Computed values

We ran r²SCAN on Pt4Pd3Hf in Immm, no. 71 and found that its bulk modulus is 226 GPa. When In5CoDy in P4/mmm, no. 123 is calculated with r²SCAN, the bulk modulus is 78 GPa. We ran r²SCAN on UTl6O12 in R-3, no. 148 and found that its bulk modulus is 133 GPa. When RuCrY2O7 in Imma, no. 74 is calculated with r²SCAN+U, the bulk modulus is 194 GPa. When ZnSnSb2 in P-4m2 is calculated with r²SCAN+rVV10, the bulk modulus is 50 GPa. In experiments on ZnSnSb2 (I-42d), the bulk modulus is 52.6 GPa (polycrystal, from pulse-echo speeds of sound extrapolated to zero porosity). When YRu4B4 in P42/n is calculated with r²SCAN, the bulk modulus is 245 GPa. We ran r²SCAN on Mn12Gd in Imm2, no. 44 and found that its bulk modulus is 66 GPa. We ran r²SCAN+rVV10 on ZnAgBa2N in P21/m, no. 11 and found that its bulk modulus is 31 GPa. When Ga2BaAs2 in P21/c, no. 14 is calculated with r²SCAN+rVV10, the bulk modulus is 45 GPa. We ran r²SCAN on Ba6Mg5Zn in Cmmm and found that its bulk modulus is 17 GPa. When DyPd2Si2 in I4/mmm is calculated with r²SCAN, the bulk modulus is 144 GPa. We ran r²SCAN on EuSeO3Cl in Pnma, no. 62 and found that its bulk modulus is 39 GPa. We ran r²SCAN on TbCuB5O10 in Ibam and found that its bulk modulus is 139 GPa. We ran r²SCAN on InPd6La2 in P-3m1, no. 164 and found that its bulk modulus is 105 GPa. We ran r²SCAN on Au4Pd2Y in I4/mmm, no. 139 and found that its bulk modulus is 142 GPa. When RbLuZnS3 in Cmcm is calculated with r²SCAN+rVV10, the bulk modulus is 36 GPa. When Zn3PdBa in Cmcm, no. 63 is calculated with r²SCAN, the bulk modulus is 52 GPa. When Al4NiEr in Cmcm, no. 63 is calculated with r²SCAN, the bulk modulus is 103 GPa. We ran r²SCAN on Zn8Au3Y3 in C2/m, no. 12 and found that its bulk modulus is 99 GPa. When Ni7B3 in P63mc is calculated with r²SCAN, the bulk modulus is 244 GPa. We ran r²SCAN on Zn11CuLa in C2/m, no. 12 and found that its bulk modulus is 92 GPa. We ran r²SCAN on InZnNi4 in C2/m, no. 12 and found that its bulk modulus is 169 GPa. We ran r²SCAN on CaGeO3 in R-3, no. 148 and found that its bulk modulus is 159 GPa. In experiments on CaGeO3 (perovskite), the bulk modulus is 198 GPa (adiabatic aggregate value). We ran r²SCAN+rVV10 on C6H17NO2P2 in P-1, no. 2 and found that its bulk modulus is 14 GPa.